{"compound": "beta-Ga2O3", "space_group": "C2/m, #12", "method": "HSE06", "calculated band-gap energy [eV]": 4.1, "expt.": "band gap = 4.85 eV (β)"}
{"compound": "hexagonal Al3W4N8", "space_group": "P6_3/mmc, #194", "method": "r2SCAN", "K_0 [GPa]": 306}
{"compound": "orthorhombic MgCuAl2", "space_group": "Cmcm, #63", "method": "r2SCAN", "formation energy [eV/atom]": -0.2, "expt.": "formation enthalpy = -63.3 kJ/mol, or -0.164 eV per atom"}
{"compound": "Sc6Hf4C8Bi", "space_group": "P2/m", "method": "r2SCAN", "K_0 [GPa]": 142}
{"compound": "tetragonal Fe2CoPt", "space_group": "P4/mmm, #123", "system": "(102) face", "method": "r2SCAN", "work function [eV]": 4.8}
{"compound": "hexagonal Pt4InSn3", "space_group": "P6_3/mmc, #194", "system": "(30-31) face", "method": "r2SCAN", "surface energy γ [J m⁻²]": 1.2}
{"compound": "Pt2SbTe3", "space_group": "R-3", "method": "r2SCAN", "net magnetic moment μ [μB per atom]": 0.0}
{"compound": "trigonal Ga8Sn3O16", "space_group": "P-3m1, #164", "method": "r2SCAN", "shear modulus [GPa]": 17, "E [GPa]": 45}
{"compound": "monoclinic Ba2PdGa", "space_group": "P2_1/m, #11", "system": "(001) face", "method": "r2SCAN", "surface energy γ [J m⁻²]": 0.3}
{"compound": "monoclinic YAgTh2Te6", "space_group": "C2/m, #12", "method": "r2SCAN+D4", "density ρ [g cm⁻³]": 6.45}
{"compound": "monoclinic LiBeB5As", "space_group": "P2_1/c, #14", "method": "HSE06", "calculated direct band gap [eV]": 2.53}
{"compound": "orthorhombic GaHf2TaO8", "space_group": "Imm2, #44", "method": "r2SCAN", "hole self-trapping energy [eV]": 0.49, "depth of the hole polaron level [eV]": 1.80}